First-principles data

r2SCAN+rVV10 predicts that Ca4AsSe2Cl (space group I4/mmm) has an energy of formation of -2.2 eV per atom. vdW-DF2 predicts that Li2Zn2AsP (space group Cm) has an energy of mixing from LiZnAs and LiZnP in the P63mc structure of 5.172 meV/atom. DD-PBE0 predicts that Bi2H2ClI3 (space group P3m1) has a computed band gap of 1.6 eV. MS-PBEl gives magnesium zinc silicide (Mg6ZnSi) (space group Pm-3) (remark: doubtful) a density of states within about 0.2 eV of the Fermi level of 0.310 states/eV per atom. r2SCAN+D3(BJ) gives Mg2Zn3SSe4 (space group R3m) (-1.6% biaxial strain in the (10-10) plane) a volume of 23 Å³ per atom. GGA-PBEsol predicts that cadmium mercury beryllium sulfide (CdHgBe4S6) (space group P3m1) has a computed smallest direct gap of 0.562 eV. SevenNet-l3i5 (machine-learned potential) gives lutetium copper oxide (LuCuO2) (space group P6_3/mmc) (-0.5% biaxial strain in the (10-10) plane) a volume of 14 Å³ per atom. HSE gives the Sc-Pd-Zn-Sn compound ScPdZnSn (space group F-43m) a computed band gap of 0.0 eV. r²SCAN predicts that the Sr-Rh-Ga compound SrRh3Ga2 (space group P6/mmm) has an elastic constant C44 of 74.99 GPa, a Poisson's ratio (Hill average) of 0.288, a longitudinal speed of sound in a polycrystal of 5.138 km/s, a transverse speed of sound in a polycrystal of 2.804 km/s and an elastic Debye temperature of 357.5 K. HSE predicts that BeZn3Se3Te (space group Pmm2) has an energy of formation of -0.8 eV per atom. B1WC predicts that InAl2P2Sb (space group Cm) has a computed smallest direct gap of 1.836 eV. r²SCAN predicts that platinum telluride (PtTe) (space group R3m) (remark: without LO-TO splitting) has a top optical phonon of 193 cm⁻¹. As measured, PtTe (R-3m) has a highest zone-centre phonon of 185.1 cm⁻¹ (film, Raman). r²SCAN predicts that Zn4SeS2Te (space group I-4) (+2% biaxial strain in the (100) plane) (remark: without LO-TO splitting) has a top optical phonon of 294 cm⁻¹. GGA-PBEsol gives InGa6P7 (space group Imm2) a static permittivity of 13. r²SCAN predicts that A15 Cr3Si (-2.4% biaxial strain in the (001) plane) (remark: without LO-TO splitting) has a top optical phonon of 473 cm⁻¹. DFT-LDA predicts that Mg3HfTi2N6 (space group C2/m) (remark: doubtful: it includes the strain energy of another functional's geometry) has an energy of formation of -1.7 eV per atom. SevenNet-0 (machine-learned potential) predicts that Ta2Mo2GeSi (space group P4mm) (remark: doubtful: the cell is unstable against strain in DFT) has an elastic constant C11 of 233.9 GPa, an elastic constant C12 of 236.0 GPa, an elastic constant C13 of 196.8 GPa, an elastic constant C33 of 399.2 GPa and an elastic constant C44 of 43.22 GPa. BEEF-vdW predicts that Cd4MgSe2Te3 (space group Imm2) has a volume of 34 Å³ per atom. PBEsol+D3(BJ) gives beryllium copper gallium telluride (BeCuGaTe3) (space group Cm) an energy of formation of -0.2 eV per atom. HSE predicts that thallium vanadium selenide (Tl3VSe4) (space group I-43m) has a computed band gap of 2.5 eV. r²SCAN predicts that cesium lanthanum sulfide (CsLaS2) (space group P6_3/mmc) has an energy of formation of -2.2 eV per atom. PET-OMat-S (machine-learned potential) gives the Ti-Ag-Au compound TiAgAu (space group I4mm) an elastic constant C11 of 141.4 GPa, an elastic constant C12 of 145.9 GPa, an elastic constant C13 of 94.65 GPa, an elastic constant C33 of 225.7 GPa and an elastic constant C44 of 64.79 GPa. r²SCAN predicts that the Rh-Pd-Zn compound Rh2PdZn3 (space group P4/mmm) (+1% biaxial strain in the (100) plane) has a density of states within about 0.2 eV of the Fermi level of 0.373 states/eV per atom, an energy relative to the unstrained cell of 1.730 meV/atom and a mean in-plane stress, positive in tension of 2.093 GPa. MACE-MPA-0 (machine-learned potential) gives YScPtPd (space group F-43m) (remark: without LO-TO splitting) a top optical phonon of 177 cm⁻¹.